Calculated properties

At the HSEsol level, AlN (space group Fm-3m) shows a computed band gap of 6.04 eV. In the lab, AlN (wurtzite, P63mc) shows a band gap of 6.2 eV (298 K). At the optB88-vdW level, OsZrSr3O7 (space group #107) shows a computed band gap of 0.00 eV. At the DFT (r2SCAN) level, NiPdPtFe (space group #47) shows a computed band gap of 0.00 eV. At the DFT (r2SCAN) level, beta-ZrNCl (under biaxial strain of -4.5% in the (0001) plane) shows a computed band gap of 2.11 eV. In experiments on unstrained ZrNCl (R-3m), the band gap is 3.0 eV. At the r2SCAN+rVV10 level, HfZrS4 (space group P-3m1) shows a computed band gap of 1.00 eV. According to HSE06@PBE, SnSSe (space group P-3m1) (+0.5% biaxial strain in the (0001) plane) has a computed band gap of 1.41 eV. In the lab, SnSSe (alloy, P-3m1) shows a band gap of 1.59 eV (nanostructure, diffuse reflectance). According to PBE+D3(BJ), PtPbS4 (space group #164) (at the lattice parameters of SnPtS4) has a computed band gap of 0.00 eV. According to HSE06@PBE, a sheet of In5GaSe6 (+4.8% biaxial strain in its plane) has a computed band gap of 1.25 eV. At the DFT (PBE) level, rock-salt GaN shows a computed band gap of 0.40 eV. Experimentally, GaN (hexagonal) has a band gap of 3.4 eV (298 K, direct, approximate). At the revPBE level, Y3LiS3TeSe (space group #174) shows a computed band gap of 1.73 eV. According to PW91, InAg (space group #123) has a computed band gap of 0.00 eV. At the GLLB-SC level, HgZnS2 (space group #115) (+0.75% strain applied along the [100] axis) shows a computed band gap of 1.46 eV.